DFT results

r²SCAN predicts that rhombohedral Sb in R-3m has a density of states within about 0.2 eV of the Fermi level of 0.053 states/eV per atom.
PBEsol predicts that rhombohedral YAlB2N4 in R3m (remark: without LO-TO splitting) has a highest zone-center phonon of 1104 cm⁻¹.
rev-vdW-DF2 predicts that corundum-type indium sulphide ((10-10)-plane biaxial strain: -1%) has an energy relative to the unstrained cell of 1.395 meV/atom and a mean in-plane stress, positive in tension of -0.982 GPa.
EAM (force field) gives ZrGa2-type TiAl2 ((001)-plane biaxial strain: -2.4%) (remark: without LO-TO splitting) a highest zone-center phonon of 405 cm⁻¹.
PBEsol predicts that tetragonal ordered In0.5Ga0.5N in P-4m2 ((001)-plane biaxial strain: +1%) has an energy relative to the unstrained cell of 1.515 meV/atom and a mean in-plane stress, positive in tension of 1.802 GPa.
PBE+D3(BJ) gives zinc-blende gallium(III) arsenide in F-43m a volume of 22.9 Å³ per atom. When GaAs (F-43m) is measured, the volume is 22.59 Å³/atom (diffraction).
PET-OMat-S (machine-learned potential) predicts that monoclinic Zr2Ti2Hf3Si5 in C2 has a formation energy of -0.42 eV per atom.
Tersoff (force field) gives orthorhombic ordered Si0.5Ge0.5 in Pmma ((100)-plane biaxial strain: -2.4%) a volume of 20.5 Å³ per atom.